First-principles data

r²SCAN gives keutschite (AgCu2AsS4) a theoretical smallest valence-to-conduction band gap at the same k-point of 0.404 eV.
r²SCAN gives MgO in R3m, rhombohedral (at the lattice parameters of ZnO) a theoretical smallest valence-to-conduction band gap at the same k-point of 4.388 eV. As measured, unstrained MgO (Fm-3m) has a band gap of 7.7 eV (approximate).
HSE06 predicts that TlInSeBr6 in I-4, tetragonal has a theoretical smallest valence-to-conduction band gap at the same k-point of 2.416 eV.
HSE06 gives K3RbBeAs2 in R3m a theoretical smallest valence-to-conduction band gap at the same k-point of 1.593 eV.
r2SCANh gives MgZn2O3 in P3m1, trigonal a theoretical smallest valence-to-conduction band gap at the same k-point of 2.650 eV. Experimentally, MgZn2O3 (alloy, P63mc) has a band gap of 3.99 eV (film, optical transmission).
HSE06 predicts that Ga5B3P8 in R3m, rhombohedral has a theoretical smallest valence-to-conduction band gap at the same k-point of 1.770 eV.
PBEsol0 gives ZnBiI in Cmcm, orthorhombic (ε_[001] = -0.8%, uniaxial) (remark: doubtful) a theoretical smallest valence-to-conduction band gap at the same k-point of 1.153 eV.
HSE06 gives BeCdSi2P4 in I-4, tetragonal (at the lattice parameters of BeZnSi2P4) a theoretical smallest valence-to-conduction band gap at the same k-point of 1.989 eV.
r2SCAN+rVV10 gives LiFe2IO6 in R3, rhombohedral (at the lattice parameters of LiNi2IO6) a theoretical smallest valence-to-conduction band gap at the same k-point of 1.454 eV.
PBE0 gives CaZn7O8 in P3m1, trigonal a theoretical smallest valence-to-conduction band gap at the same k-point of 3.499 eV.
HSE06 gives Mg3V2O8 in Cmce, orthorhombic (uniaxial [001] strain of +3.6%, laterally clamped) a theoretical smallest valence-to-conduction band gap at the same k-point of 4.922 eV. In experiments on unstrained Mg3V2O8 (Cmce), the optical gap is 3.85 eV (fundamental absorption boundary, optical absorption).
revM06 predicts that Cd4PbS5 in R3m, rhombohedral (at the lattice parameters of Cd4HgS5) has a theoretical smallest valence-to-conduction band gap at the same k-point of 3.567 eV.
evGW0@r2SCAN gives ScAl4P3Se3 in Pmm2, orthorhombic a theoretical smallest valence-to-conduction band gap at the same k-point of 1.863 eV.
HSE06 gives LiCd2AlO4 in I-42m (on the lattice of LiZn2AlO4) a theoretical smallest valence-to-conduction band gap at the same k-point of 3.097 eV.
DD-RSH-CAM predicts that CdAlNO in Pmc21, orthorhombic (at the lattice parameters of ZnAlNO) has a theoretical smallest valence-to-conduction band gap at the same k-point of 4.226 eV.
GAM predicts that HfThCl8 in I-4m2, tetragonal (+1.5% (110) biaxial strain, out-of-plane dimension fixed) has a theoretical smallest valence-to-conduction band gap at the same k-point of 3.168 eV.
TASK predicts that Cs3Ag2I in P4/mmm, tetragonal has a theoretical smallest valence-to-conduction band gap at the same k-point of 2.286 eV.
HISS gives InAl2N3 in Cc, monoclinic (at the lattice parameters of GaAl2N3) a theoretical smallest valence-to-conduction band gap at the same k-point of 4.808 eV.
r²SCAN predicts that Rb2Mg2PBi in P4mm, tetragonal has a theoretical smallest valence-to-conduction band gap at the same k-point of 1.137 eV.
HSE06 predicts that famatinite-type InGa3N4 has a theoretical smallest valence-to-conduction band gap at the same k-point of 2.154 eV. Measurements on In0.25Ga0.75N (alloy, wurtzite, P63mc) find a band gap of 2.71 eV (film, spectroscopic ellipsometry).
HSE06 gives Au2AsPS8 in C2, monoclinic a theoretical smallest valence-to-conduction band gap at the same k-point of 1.671 eV.
HSE06 gives Mg3Hg4S5Se2 in R3m, rhombohedral a theoretical smallest valence-to-conduction band gap at the same k-point of 1.105 eV.
HSE06 predicts that InGaY2N4 in R3m (+3.6% uniaxial strain along [11-20]) has a theoretical smallest valence-to-conduction band gap at the same k-point of 1.599 eV.
HSE06 predicts that Mg2ZnCdTe4 in Pm, monoclinic (ε_biax = -1.2% in the (001) plane) has a theoretical smallest valence-to-conduction band gap at the same k-point of 2.415 eV.
evGW0@r2SCAN predicts that tetradymite-type Sb2SeTe2 in R-3m (+4.5% shear strain between [1-100] and [0001]) has a theoretical smallest valence-to-conduction band gap at the same k-point of 0.302 eV. In the lab, unstrained Sb2SeTe2 (R-3m) shows a band gap of 0.34 eV (296 K, optical transmission).
HSE06 predicts that AgCl3 in R-3m, rhombohedral has a theoretical smallest valence-to-conduction band gap at the same k-point of 2.228 eV.
HSE06 predicts that SrSiF6 in R-3, rhombohedral has a theoretical smallest valence-to-conduction band gap at the same k-point of 9.324 eV.
HISS+SOC gives Pt2Cu2AsPS4 in Cm (at 8 GPa) a theoretical smallest valence-to-conduction band gap at the same k-point of 1.869 eV.
HSE06 gives LaLuV2O8 in I-4m2 (on the lattice of LuInV2O8) a theoretical smallest valence-to-conduction band gap at the same k-point of 4.765 eV.
HSE06+D3(BJ) gives ZrSe2I2 in C2/m, monoclinic (ε_biax = +1% in the (001) plane) a theoretical smallest valence-to-conduction band gap at the same k-point of 1.828 eV, an E_strain of 1.421 meV per atom and an average in-plane stress (tensile positive) of 0.732 GPa.
PBEsol predicts that RbBaHgSb in F-43m, cubic has a theoretical smallest valence-to-conduction band gap at the same k-point of 1.110 eV.
r²SCAN predicts that SrCu2Te2 in I4/mmm, tetragonal has a theoretical smallest valence-to-conduction band gap at the same k-point of 0.731 eV.